Computed values

Task: estimate the PBE result for WRu (space group No. 123) (remark: without LO-TO splitting).
Answer: highest zone-center phonon frequency 205 cm-1

Q: What does mBJ give for ordered InP0.6As0.4 (space group No. 8)?
A: The calculated band gap is 1.09 eV.
In experiments on InP0.6As0.4 (alloy, F-43m), the band gap is 0.93 eV (film, 4 K, photoluminescence).

Task: estimate the PBEsol+SOC result for Ga4TeSeS2 (space group Pm).
Answer: hole mass (harmonic mean over directions) 0.645 m_e

Q: What does PBEsol give for Be2HfCo (space group No. 225)?
A: The elastic constant C44 is 74.32 GPa and the Poisson's ratio (Hill average) is 0.394.

Q: What does PBE give for rutile titanium dioxide?
A: The bulk modulus is 208 GPa.
When it is measured, the bulk modulus is 215.5 GPa (rutile, adiabatic, ultrasonic).

Q: What does PBEsol give for Al4SeS3 (space group Pm)?
A: The density is 2.505 g/cm³, the mean distance to the nearest neighbour is 2.319 Å, the lattice constant a is 5.486 Å, the lattice constant b is 3.649 Å, the lattice constant c is 9.375 Å and the β of the conventional cell is 90.71 °.

Task: estimate the LDA result for TiSeTe (space group No. 164) (+1% (0001) biaxial strain).
Answer: density of states within about 0.2 eV of the Fermi level 0.534 states/eV per atom, energy relative to the unstrained cell 0.713 meV/atom and mean in-plane stress, positive in tension 0.800 GPa

Task: estimate the GW (G0W0@PBE) result for silica (space group No. 180).
Answer: calculated band gap 8.65 eV
Experimentally, SiO2 (phase not stated) has a band gap of 9.0 eV (300 K).

Q: What does PBE give for ordered Mg0.5Zn0.5O (space group No. 166)?
A: The density is 5.110 g/cm³, the mean distance to the nearest neighbour is 2.135 Å, the lattice constant a is 3.042 Å, the lattice constant c is 14.81 Å and the shortest distance from Zn to another atom is 2.168 Å.

Q: What does GW (G0W0@PBE) give for wurtzite MgO (space group P63mc)?
A: The calculated band gap is 5.56 eV.
In the lab, MgO (rock-salt, Fm-3m) shows a band gap of 7.8 eV (approximate).

Task: estimate the LDA result for α-BeCl2 (space group Ibam) (+2% biaxial strain in the (100) plane, other dimensions held).
Answer: mean electron effective mass 0.36 m_e

Q: What does PBE give for Au2Cu (space group No. 164) (+1.5% (0001) biaxial strain)?
A: The lattice constant a is 2.937 Å, the lattice constant c is 6.588 Å, the density is 15.44 g/cm³, the mean distance to the nearest neighbour is 2.676 Å, the shortest distance from Au to its first shell of neighbours is 2.676 Å and the longest distance from Au to its first shell of neighbours is 2.977 Å.

Task: estimate the LDA (VWN)+SOC result for LaIrIn5 (space group No. 123) (+0.8% (001) biaxial strain).
Answer: density of states within about 0.2 eV of the Fermi level 0.343 states/eV per atom

Q: What does LDA give for NaCrSe2 (space group No. 166) (-1.5% axial strain in the [1-100] direction) (remark: doubtful)?
A: The hole mass (harmonic mean over directions) is 2.488 m_e.

Q: What does MACE-MPA-0 (machine-learned potential) give for MgZrS3 (space group No. 1)?
A: The bulk modulus is 19 GPa.

Q: What does optB88-vdW give for niobium tetrachloride (space group No. 12) (at 2 GPa)?
A: The volume is 22.7 Å³/atom.
In the lab, NbCl4 (C2/m) at ambient pressure shows a volume of 24.57 Å³/atom (diffraction).

Q: What does PET-OMat-S (machine-learned potential) give for YBiSbO4Br (space group No. 139) (-0.75% (001) biaxial strain) (remark: without LO-TO splitting)?
A: The highest zone-center phonon frequency is 557 cm-1.

Q: What does r2SCAN give for polar orthorhombic hafnium oxide (space group No. 29)?
A: The calculated band gap is 4.95 eV.
In experiments on HfO2 (amorphous), the band gap is 5.7 eV (electron energy loss spectroscopy).

Task: estimate the PBEsol result for ordered PtGe0.5Si0.5 (space group No. 26).
Answer: volume 15.6 Å³/atom

Task: estimate the PBEsol result for iron (space group No. 225) (remark: doubtful).
Answer: elastic constant C44 274.1 GPa, Poisson's ratio (Hill average) 0.247, longitudinal speed of sound in a polycrystal 7.865 km/s, transverse speed of sound in a polycrystal 4.561 km/s and elastic Debye temperature 702.6 K
Experiment gives Fe (Im-3m) a Poisson's ratio of 0.29 (polycrystal, 295 K) and a longitudinal speed of sound of 5950 m/s, or 5.95 km/s (293 K). Experiment gives Fe (α, Im-3m) a transverse speed of sound of 3.24 km/s (298 K) and a Debye temperature of 467 K (bulk).

Task: estimate the optB88-vdW result for InVP2I2 (space group No. 187) (+1% (0001) biaxial strain).
Answer: density of states within about 0.2 eV of the Fermi level 0.458 states/eV per atom

Task: estimate the PBE result for ordered CdSe0.4Te0.6 (space group No. 8) (remark: doubtful: it includes the strain energy of another functional's geometry).
Answer: formation energy -0.52 eV/atom

Q: What does PBE+D3(BJ) give for magnesium aluminate spinel (remark: doubtful: it includes the strain energy of another functional's geometry)?
A: The energy relative to the R3m structure is -49.92 meV/atom.

Q: What does LAK give for Ti4Mo2BN (space group No. 164) (remark: doubtful: it includes the strain energy of another functional's geometry)?
A: The formation energy is -0.41 eV/atom.

Task: estimate the PET-OMat-S+D3(BJ) (machine-learned potential) result for aluminum hydride (space group No. 58) (-3% (010) biaxial strain).
Answer: energy relative to the unstrained cell 5.427 meV/atom and mean in-plane stress, positive in tension -3.161 GPa

Task: estimate the PBEsol result for Cd2PCl (space group No. 160) ((0001) biaxial strain, ε∥ = +2.4%, ε⊥ = 0).
Answer: energy relative to the unstrained cell 9.904 meV/atom and mean in-plane stress, positive in tension 2.552 GPa

Q: What does PBEsol give for hexagonal close-packed nickel (-1.6% axial strain in the [1-100] direction)?
A: The net magnetic moment is 0.64 μB/atom.
Experimentally, unstrained Ni (Fm-3m) has a saturation moment per atom of 0.6158 μB (0 K, saturation magnetisation).

Task: estimate the SevenNet-l3i5 (machine-learned potential) result for ordered Cd0.5Zn0.5O (space group No. 156) (-3% axial strain in the [0001] direction).
Answer: volume 14.6 Å³/atom

Q: What does rSCAN give for ordered WS1.5Se0.5 (space group No. 156) (remark: doubtful)?
A: The density of states within about 0.4 eV of the Fermi level is 0.357 states/eV per atom.

Q: What does PET-OMat-S (machine-learned potential) give for ordered Ta0.5Nb0.5N (space group No. 187) (remark: without LO-TO splitting)?
A: The highest zone-center phonon frequency is 634 cm-1.

Task: estimate the r2SCAN result for Re2AgGa (space group No. 123).
Answer: volume 14.9 Å³/atom

Task: estimate the PBE result for wurtzite aluminum nitride (-1.6% axial strain in the [0001] direction).
Answer: hole mass (harmonic mean over directions) 0.669 m_e, energy relative to the unstrained cell 2.821 meV/atom and uniaxial stress, positive in tension -4.819 GPa